Simulation summary

An isolated sheet of SnTiS₂Se₂ was studied in DFT (LDA), where its density of states within about 0.4 eV of the Fermi level equals 0.267 states/eV per atom.
orthorhombic ZnVZr [Imma, #74] was studied in DFT (LDA), where its calculated band gap equals 0.00 eV.
Within DFT-HSE06, a neutral Hf vacancy defect in trigonal CrNbHfN₃ [P3m1, #156] (simulation box of 24 atoms) (remark: doubtful: the cells may differ in a second way, such as a distortion that only some of them made, so their differences needn't come from the stated change) is found to have a net spin moment of the cell of 10 μB and a largest spin moment on one atom of 2.435 μB.
An Al substitutional in c-elemental silicon (with 6.25% aluminum) was studied in DFT-PBEsol, where its lattice constant a equals 5.470 Å, its mean distance from the doped site to its 4 nearest neighbours equals 2.412 Å and its change in volume per atom equals 1.661 %.
Re at the W position (next to 4 V and 4 W) in monoclinic W₂VNb [P2/m, #10] (with 25% rhenium) was studied in AM05, where its density of states within about 0.4 eV of the Fermi level equals 0.642 states/eV per atom.
a (112̄0)-oriented lonsdaleite germanium surface (hydrogen-terminated film, 10.0 Å thick) was studied in DFT-PBE, where its calculated band gap equals 1.32 eV.
a (100)-oriented monoclinic CoRuGeSi surface [P2₁, #4] (13.9 Å thick) was studied in SevenNet-l3i5 (machine-learned potential), where its surface energy equals 1.73 J/m2.
monoclinic VTiSi₄ [P2₁/m, #11] was studied in SCAN, where its density of states within about 0.4 eV of the Fermi level equals 0.435 states/eV per atom.
Experiment gives RuSi (P213) a = 4.703 Å (FeSi type) and a density of 8.25 g/cm³ (FeSi type). Within DFT-PBEsol, FeSi-type ruthenium monosilicide is found to have a lattice constant a of 4.690 Å, a density of 8.315 g/cm³, a mean distance to the nearest neighbour of 2.380 Å and a shortest distance between two atoms of 2.380 Å.
HfWCo2Si2 [Pmc21] was studied in PET-OMat-S (machine-learned potential), where its formation energy equals -0.64 eV/atom.
Within PW91, monoclinic YSbO₄ [P2/c, #13] is found to have a hole mass (harmonic mean over directions) of 2.659 m_e.
Within rev-vdW-DF2, a (001) thin film of vanadium(IV) carbide (around 8 angstroms thick, outermost vanadium swapped out for titanium) is found to have a work function of 4.29 eV.
Within PBE0@PBE, sinoite (disilicon dinitride oxide) is found to have a calculated smallest direct gap of 7.095 eV.
Measurements on SnPb2Se3 (alloy, Fm-3m) find a band gap of 0.1 eV (film, doped, 2 K, infrared Landau-level magneto-spectroscopy). a (100)-oriented orthorhombic SnPb₂Se₃ surface [Immm, #71] (6.4 Å thick) was studied in RPBE, where its calculated band gap equals 0.00 eV.
Within DFT-PBEsol, a (110)-oriented tetragonal ordered CoGa₀.₅Al₀.₅ surface [P4/mmm, #123] (8.0 Å thick) is found to have a density of states within about 0.2 eV of the Fermi level of 0.729 states/eV per atom.
Within DFT-PBE, a (110)-oriented tetragonal PbYPS surface [P4/mmm, #123] (5.8 Å thick) is found to have an ionization potential of 3.20 eV.
Ga4SbP3 [P-43m] was studied in PBE+D3, where its shear modulus (Hill average) equals 44.02 GPa, its Young's modulus (Hill average) equals 108.8 GPa, its energy of mixing from GaSb and GaP in the F-43m structure equals 63.45 meV/atom, its Poisson's ratio (Hill average) equals 0.235, its Vickers hardness (empirical estimate) equals 6.647 GPa and its longitudinal speed of sound in a polycrystal equals 5.311 km/s.
An isolated sheet of PtTaS₃Te was studied in DFT-PBE (remark: doubtful), where its density of states within about 0.4 eV of the Fermi level equals 0.439 states/eV per atom.
Within DFT-r2SCAN, a neutral N self-interstitial in monoclinic ordered Sc₀.₅Al₀.₅N [Cm, #8] (simulation box of 36 atoms) is found to have a largest shift of a host atom of 0.589 Å.
In the lab, In0.8Al0.2P (P63mc) shows a band gap of 1.8 eV (nanostructure, 300 K, broad cathodoluminescence peak assigned to the shell). A neutral In vacancy defect (site 4 of 4) in monoclinic ordered In₀.₈Al₀.₂P [Cm, #8] (simulation box of 30 atoms) was studied in DFT-PBEsol, where its calculated widest gap near the Fermi level equals 0.934 eV and its calculated gap between filled and empty levels equals 0.000 eV.
A neutral O vacancy defect (5-fold site) in rhombohedral Al₂YLaO₆ [R32, #155] (simulation box of 40 atoms) was studied in DFT-PBE, where its largest shift of a host atom equals 0.259 Å.
Ge at the Si position in monoclinic ZnAg₂SiO₄ [Pc, #7] (1 in every 4 substituted) was studied in optB88-vdW (remark: doubtful: it includes the strain energy of another functional's geometry), where its substitution energy equals 3.69 eV.
a (112̄0)-oriented trigonal Si₂CGe surface [P3m1, #156] (3.4 Å thick) was studied in DFT-PBE, where its electron affinity equals 4.45 eV.
Within rev-vdW-DF2, a sheet of WSSe [Cm] (1 layer) is found to have a hole mass (harmonic mean over directions) of 0.441 m_e.
Within DFT-PBEsol, a (112̄0)-oriented rhombohedral AuSbTe₂ surface [R3m, #160] (8.3 Å thick) is found to have a density of states within about 0.2 eV of the Fermi level of 0.589 states/eV per atom.
A neutral Pb vacancy defect (site 2 of 4) in monoclinic Pb₄SnS₃Te₂ [Cm, #8] (30-atom supercell, elemental reference states) was studied in DFT-r2SCAN (remark: doubtful: it includes the strain energy of another functional's geometry), where its formation energy equals 1.98 eV.
Within DFT-PBEsol, Zn at the Pt position (5-fold site) in orthorhombic Pt₂MoSi₃ [Pmc2₁, #26] (1 in every 8 substituted) is found to have a density of states within about 0.4 eV of the Fermi level of 0.265 states/eV per atom.
Within DFT-PBE, a (100)-oriented rutile-type iridium(IV) oxide surface (9.1 Å thick) is found to have a mean distance to the nearest neighbour of 1.960 Å, a distance between the film's outermost nuclei of 8.770 Å and a shortest distance between two atoms of 1.949 Å.
Experimentally, CuAl (C2/m) has a formation enthalpy of -9.8 kcal/mol (298 K). Within SevenNet-l3i5 (machine-learned potential), tetragonal CuAl [P4/mmm, #123] (remark: doubtful: it relaxed to a cell whose proportions differ from the given one's by over 8%) is found to have a formation energy of -0.21 eV/atom.
monoclinic SnZnAsP [Cc, #9] was studied in MACE-MPA-0+D3(BJ) (machine-learned potential), where its bulk modulus equals 75 GPa.
Within DFT-r2SCAN, neutral H at an interstitial site in monoclinic ordered SrIn₀.₅Al₃.₅ [C2, #5] (simulation box of 30 atoms) is found to have a largest shift of a host atom of 0.226 Å.
Within DFT-PBE, Pd4GeSi3 [Pm] is found to have a volume of 15.4 Å³/atom.